1. AgCrSSe (space group R3m, #160), uniaxial [0001] strain of +1%: PBEsol a 3.566 Å, c 20.57 Å, calculated density 5.959 g/cm3, average nearest-neighbor distance 2.417 Å, shortest Ag–neighbor distance in the first coordination shell 2.394 Å, d_max from Ag to its first coordination shell 2.394 Å
2. MgZn3O4 (space group I-42m, #121), (001) biaxial strain, ε = -1.5%: PBEsol atomic volume 11.7 Å³ per atom
3. W2O3S3 (space group Cmmm): PBEsol softest optical mode frequency at q = 0 (negative if unstable) -66.37 cm^-1
4. YInN2 (space group P2_1/m, #11): LDA (VWN) theoretical band-gap energy 0.65 eV
5. MgZnSeTe (space group Pmm2, #25): PBEsol+U (remark: without LO-TO splitting) maximum zone-center phonon frequency (no LO-TO splitting) 286 cm^-1
6. VSn2Se6 (space group P-3m1, #164): LDA net magnetic moment μ 0.13 μB per atom
7. Pb2HfNbO6 (space group P4/mmm): PBEsol atomic volume 13.6 Å³ per atom
8. ZrTi3O8 (space group Cmmm), -1.6% biaxial strain in the (010) plane: PET-OMat-S (machine-learned potential) atomic volume 11.0 Å³ per atom
9. Y2Pd2SiTe (space group R3m, #160): LDA (remark: doubtful: the gap is so narrow that the bands may be inverted) CBM effective mass 0.38 m_e
10. MoSeTe, sheet, uniaxially strained in-plane by -0.75%, normal to a shortest lattice vector: Stillinger-Weber (force field) E_strain 0.535 meV per atom, uniaxial stress as force per unit width (positive for tension) -0.670 N/m
11. NaHgSb (space group P6_3/mmc, #194): PBEsol (remark: without LO-TO splitting) maximum zone-center phonon frequency (no LO-TO splitting) 151 cm^-1
12. tetragonal PbTiO3 (space group P4mm): SCAN enthalpy of formation -2.61 eV/atom; vs observed: formation enthalpy -1145.2 kJ/mol (tetragonal, 298 K)
13. Mn2Fe3Pt4Ni3 (space group Amm2): PBE enthalpy of formation -0.13 eV/atom
14. V2S2SeTe (space group P3m1, #156): LDA (remark: doubtful: it includes the strain energy of another functional's geometry) enthalpy of formation -0.77 eV/atom
15. ferrous telluride, sheet: PBEsol (remark: doubtful: the cells may be in different spin or electronic states, so their differences needn't come from the stated change) work function Φ 4.30 eV
16. CSi2 (space group P-3m1, #164): PBE D(E) averaged from about 0.2 eV below to about 0.2 eV above EF 0.207 states/eV per atom
17. HfSnO4 (space group P-4m2, #115), 3 GPa: PBE atomic volume 11.4 Å³ per atom
18. Ti2Cl3Br3, sheet: r2SCAN largest local magnetic moment (spin contribution) 0.825 μB
19. Hf2N2S (space group P6_3/mmc, #194): HSE06@PBE theoretical band-gap energy 1.90 eV
20. ZnCdTe2 (space group P-4m2, #115): bond-order (force field) atomic volume 30.6 Å³ per atom
21. AgCr3O2F6 (space group P2_1/c, #14): r2SCAN net magnetic moment μ 0.25 μB per atom
22. GaAlN2 (space group P4/mmm, #123): PW91 enthalpy of formation -0.59 eV/atom
23. TaNbC2 (space group P4/mmm, #123): rVV10 (remark: doubtful: it includes the strain energy of another functional's geometry) energy per atom referenced to the R-3m atomic arrangement 5.207 meV per atom
24. FeCoNi2 (space group Pmmm, #47), (001) biaxial strain, ε = -2%: SevenNet-l3i5 (machine-learned potential) atomic volume 10.7 Å³ per atom
25. Ge3S2Se (space group I4/mmm): LDA softest optical mode frequency at q = 0 (negative if unstable) -110.5 cm^-1
26. zinc-blende ZnO: rev-vdW-DF2 atomic volume 12.1 Å³ per atom; vs observed: ZnO (P63mc): volume 11.80 Å³/atom (diffraction)
27. CdI2-type hafnium(IV) sulfide, (0001) biaxial strain, ε = +0.5%: PBE+D3(BJ) atomic volume 21.7 Å³ per atom
28. Os2BSb (space group P2_1, #4): r2SCAN (remark: doubtful: it includes the strain energy of another functional's geometry) enthalpy of formation 0.38 eV/atom
29. Mn2RhCo5B2 (space group P4/mbm, #127): PBE enthalpy of formation -0.11 eV/atom
30. tin(II) oxide (space group Pmn2_1, #31): rVV10 calculated density 5.677 g/cm3, average nearest-neighbor distance 2.167 Å, a 3.409 Å, b 5.886 Å, c 3.927 Å, shortest distance between tin and a neighbouring atom 2.167 Å; vs observed: SnO (tP4, P4/nmm): density 6.45 g/cm³
31. BiFeO3 (space group R3c), spins alternating (0001) planes: r2SCAN largest local magnetic moment (spin contribution) 3.726 μB; vs observed: BiFeO3 (rhombohedrally distorted perovskite, R3c): ordered moment 4.11 μB (single crystal, for Fe)
32. WMoN2 (space group P6_3/mmc, #194), (0001) biaxial strain, ε = -1.5%: PBE atomic volume 9.9 Å³ per atom